* Ca2AlGaSn2H2 (P3m1): r2SCAN mean atomic volume 20 A^3/atom
* ScMn2Ga4 (I4/mmm): PBEsol mean atomic volume 14 A^3/atom
* Zr6CO2 (P-31m): r2SCAN mean atomic volume 16 A^3/atom
* Zr2SnB (No. 166): r2SCAN mean atomic volume 19 A^3/atom
* Mn3FeCo2Ni6 (No. 25), (001) plane strained biaxially by +2%: MEAM (force field) mean atomic volume 12 A^3/atom
* tetragonal BaTiO3 (P4mm): SOGGA mean atomic volume 13 A^3/atom [experiment: volume = 12.85 Å³/atom (diffraction)]
* Pb3SnMgTe5 (R3m), -1% uniaxial strain along [11-20]: PBEsol mean atomic volume 31 A^3/atom
* gray As (No. 166), +4.5% uniaxial strain parallel to [11-20]: r²SCAN+D3(BJ) mean atomic volume 22 A^3/atom [experiment: unstrained As (R-3m): volume = 21.52 Å³/atom (299 K, diffraction)]
* Sn2GePb5 (No. 38): PBEsol mean atomic volume 37 A^3/atom
* Y2Mn2Ga2Ge (No. 12): PET-OMat-S (machine-learned potential) mean atomic volume 20 A^3/atom
* rhombohedral CrCl3: LDA mean atomic volume 20 A^3/atom [experiment: CrCl3 (P3212): volume = 22.60 Å³/atom (diffraction)]
* BaIrPtS6 (No. 149): MACE-MPA-0 (machine-learned potential) mean atomic volume 26 A^3/atom
* HgInAsS (No. 160): PET-MAD-S 1.6 (machine-learned potential) mean atomic volume 27 A^3/atom
* Mo2AlN (No. 194), (11-20) plane strained biaxially by -1%: r2SCAN mean atomic volume 13 A^3/atom
* Sr2CoNbO6 (Fm-3m): PBEsol mean atomic volume 11 A^3/atom
* Mg2Ni2Al (Immm): MACE-MPA-0 (machine-learned potential) mean atomic volume 16 A^3/atom
* LiTlTiF6 (No. 149): PBEsol mean atomic volume 16 A^3/atom
* TiSiGe (No. 38), (010) plane strained biaxially by +1.5%: r2SCAN mean atomic volume 15 A^3/atom
* Mn7Ru (No. 229): LDA (remark: doubtful) mean atomic volume 11 A^3/atom
* Sb2STe2 (No. 8): MACE-MPA-0+D3(BJ) (machine-learned potential) mean atomic volume 29 A^3/atom
* InBPSb (P3m1): HSE06 mean atomic volume 22 A^3/atom
* Sc2Pd2Pb (No. 127), (110) plane strained biaxially by +3%: PBEsol mean atomic volume 20 A^3/atom
* Ba2ZnF6 (No. 139), (110) plane strained biaxially by -2%: HSE06 mean atomic volume 15 A^3/atom
* CaAg2S2 (P-3m1), at 20 GPa: PBEsol mean atomic volume 16 A^3/atom
* C2H7ClN4O4Se (No. 2): optPBE-vdW mean atomic volume 11 A^3/atom
* Co2FeSi (No. 225), +1.5% uniaxial strain parallel to [111]: PET-OMat-S (machine-learned potential) mean atomic volume 11 A^3/atom
* BiSeI (No. 11): rev-vdW-DF2 mean atomic volume 36 A^3/atom [experiment: BiSeI (Pnma): volume = 32.34 Å³/atom (293 K, diffraction)]
* Au2HgSiSe4 (No. 31): PET-OMAD-S (machine-learned potential) mean atomic volume 25 A^3/atom
* Cu3SbTe4 (No. 121), (001) plane strained biaxially by +2%: PBEsol mean atomic volume 27 A^3/atom
* HfAu5 (No. 65): r2SCAN mean atomic volume 18 A^3/atom
* B1 MgSe, pressure: 2 GPa: TPSS mean atomic volume 20 A^3/atom
* Ag2ZnI4 (No. 39): PET-MAD-S 1.6 (machine-learned potential) mean atomic volume 36 A^3/atom